Computed values

crystal; space group; method; result; lab value
cubic KTaO3; -; HSE06; "calculated smallest valence-to-conduction band separation at the same k-point 4.23 eV; calculated fundamental gap including spin–orbit effects 3.44 eV; calculated minimum direct band gap with spin-orbit coupling 4.02 eV"; smallest direct gap = 4.35 eV (single crystal, spectroscopic ellipsometry), band gap = 3.4 eV
Rb3CeAc3O8; #166; r2SCAN; "hole effective mass mh* in the (001) plane 1.5 mₑ; c-axis hole mass mh,c 3.3 mₑ"; -